We ran PET-OMAD-S (machine-learned potential) on Sc$_{3}$Hf (P2$_{1}$/m, No. 11) and found that its mean atomic volume is 22.9 Å3/atom. When K$_{2}$FeRuO$_{6}$ (Fm$\bar{3}$m, No. 225) (1 + 1 superlattice) is calculated with CHGNet 0.3.0 (machine-learned potential), the mean atomic volume is 12.4 Å3/atom. When Al2GaInN3P (R3m) (SL with (m, n) = (2, 2)) is calculated with SevenNet-l3i5 (machine-learned potential), the mean atomic volume is 13.7 Å3/atom. We ran DFT-r2SCAN on Ti$_{8}$CoIr (P2$_{1}$/m, No. 11) (2 + 2 superlattice) and found that its mean atomic volume is 15.7 Å3/atom. When Si2Ge2N4SO (Cm) (1 + 1 superlattice) is calculated with DFT-HSE06, the mean atomic volume is 13.7 Å3/atom. When CaMgZn$_{2}$O$_{2}$S$_{2}$ (P3m1, No. 156) (2 + 2 superlattice) is calculated with DFT-PBEsol, the mean atomic volume is 15.8 Å3/atom. We ran DFT-HSE06 on Ba$_{2}$SrMgS$_{4}$ (P2/m, No. 10) and found that its mean atomic volume is 27.4 Å3/atom. We ran DFT-PBEsol on CoPdMnNi (R$\bar{3}$m, No. 166) (2 + 2 superlattice) and found that its mean atomic volume is 11.6 Å3/atom. We ran PET-OMat-S (machine-learned potential) on VMoNi4 (Pmmn) (2 + 2 superlattice) and found that its mean atomic volume is 11.8 Å3/atom. We ran DFT-PBEsol on beta-Cu$_{3}$Ti and found that its mean atomic volume is 12.4 Å3/atom. When LaIr2AsSi (I4mm) is calculated with DFT-r2SCAN, the mean atomic volume is 18.0 Å3/atom. When Ti$_{2}$Co$_{4}$IrPt (P4/mmm, No. 123) (1 + 1 superlattice) is calculated with DFT (LDA), the mean atomic volume is 11.9 Å3/atom. When D022 VPd$_{3}$ is calculated with PET-OMat-S (machine-learned potential), the mean atomic volume is 14.6 Å3/atom. As measured, it has a volume of 14.34 Å³/atom (diffraction). When PdCd$_{2}$Cu$_{2}$Au$_{2}$ (Pmm2, No. 25) (1 + 1 superlattice) is calculated with DFT-PBEsol, the mean atomic volume is 17.1 Å3/atom. When MnCu4ZnIn2 (P4/mmm) is calculated with MACE-MPA-0 (machine-learned potential) (remark: doubtful: it relaxed to a cell whose proportions differ from the given one's by over 8%), the mean atomic volume is 15.1 Å3/atom. We ran PET-OMat-S (machine-learned potential) on Sc$_{2}$RuCu (Fm$\bar{3}$m, No. 225) and found that its mean atomic volume is 16.8 Å3/atom. We ran DFT-HSE06 on RbAlAsH (R3m) and found that its mean atomic volume is 23.3 Å3/atom. We ran MACE-MPA-0 (machine-learned potential) on SrYO$_{2}$Br (I4mm, No. 107) and found that its mean atomic volume is 21.9 Å3/atom. When SrCaIr$_{2}$O$_{6}$ (Amm2, No. 38) (1 + 1 superlattice) is calculated with DFT-PBEsol, the mean atomic volume is 11.6 Å3/atom. When Ta$_{3}$Nb$_{3}$Te$_{2}$ (R$\bar{3}$, No. 148) (2 + 2 superlattice) is calculated with PET-MAD-S 1.6 (machine-learned potential), the mean atomic volume is 18.2 Å3/atom. When MoWCoNi (P4/mmm, No. 123) (2 + 2 superlattice) is calculated with SevenNet-l3i5 (machine-learned potential), the mean atomic volume is 13.3 Å3/atom. We ran BEEF-vdW on Mn (Im$\bar{3}$m, No. 229) and found that its mean atomic volume is 10.8 Å3/atom. When Mn (I-43m) is measured, the volume is 12.20 Å³/atom (diffraction). We ran DFT-HSE06 on Ag$_{2}$CuNiIn$_{4}$ (P$\bar{6}$m2, No. 187) (2 + 2 superlattice) and found that its mean atomic volume is 19.0 Å3/atom. When SnSiO$_{4}$ (Cmmm, No. 65) is calculated with MACE-MPA-0 (machine-learned potential), the mean atomic volume is 10.2 Å3/atom.